Calculated properties

CeSmN2 (space group R-3m) | r²SCAN | volume 16 Å³ per atom
CsAgZrTe2S (space group Cmcm) | r2SCAN+rVV10 | volume 30 Å³ per atom
olivine-type MgMnGeO$_4$ | r2SCAN+U | volume 12 Å³ per atom
Re$_2$CoOs (space group Cmcm, orthorhombic) | r²SCAN | volume 13 Å³ per atom
NaLiNb2Te4 (space group Pnnm) | r2SCAN+rVV10 | volume 24 Å³ per atom
Ni2Te (space group P4/nmm) | r²SCAN | volume 15 Å³ per atom
K15CuSi16O16N16 (space group P1), no spin | r²SCAN | volume 13 Å³ per atom
Ti$_3$O$_2$N$_2$ (space group R$\bar{3}$m, rhombohedral) | r²SCAN | volume 11 Å³ per atom
Cu$_2$Ni$_4$(TeO$_6$)(TeO$_3$)$_2$ (space group P$\bar{1}$, triclinic) | r2SCAN+U | volume 13 Å³ per atom
Li$_3$FeO$_4$ (space group P2/c, monoclinic) | r2SCAN+U | volume 8 Å³ per atom
LuNi4Sn (space group F-43m) | r²SCAN | volume 14 Å³ per atom [experimental value: volume 14.18 Å³/atom (diffraction)]
HfTiPbN (space group P$\bar{6}$m2, hexagonal) | r²SCAN | volume 16 Å³ per atom
La$_4$Au$_2$Bi (space group I$\bar{4}$2d, tetragonal) | r2SCAN+rVV10 | volume 31 Å³ per atom
AgCuO2 (space group R-3m) | r²SCAN | volume 12 Å³ per atom [experimental value: volume 12.39 Å³/atom (diffraction)]
AcWN3 (space group R3c) | r2SCAN+rVV10 | volume 13 Å³ per atom
Cs$_{20}$As$_4$PoS$_{15}$F$_8$ (space group Cm, monoclinic) | r²SCAN | volume 37 Å³ per atom
PbYIn$_9$Hf(BO$_3$)$_{12}$ (space group P3, trigonal) | r²SCAN | volume 11 Å³ per atom
ferroelectric LiTaO3 (space group R3c) | HSE06 | volume 10 Å³ per atom [experimental value: volume 10.57 Å³/atom (293 K, diffraction)]
SrLa2Co2ThO8 (space group P4/nbm) | HSE06 | volume 14 Å³ per atom
Al$_2$Hf$_5$N$_3$ (space group R$\bar{3}$m, rhombohedral) | r²SCAN | volume 15 Å³ per atom
Ti$_3$Si (space group P6$_3$/mmc, hexagonal) | r²SCAN | volume 15 Å³ per atom
MoO$_3$ (molybdenum trioxide) (space group C2/c, monoclinic) | LDA | volume 14 Å³ per atom [experimental value: MoO3 (Pnma): volume 12.69 Å³/atom (diffraction)]
ZnHf$_2$O$_5$ (space group Cmcm, orthorhombic) | r²SCAN | volume 13 Å³ per atom
Ca$_5$Ge$_2$HI (space group I4/mcm, tetragonal) | r²SCAN | volume 27 Å³ per atom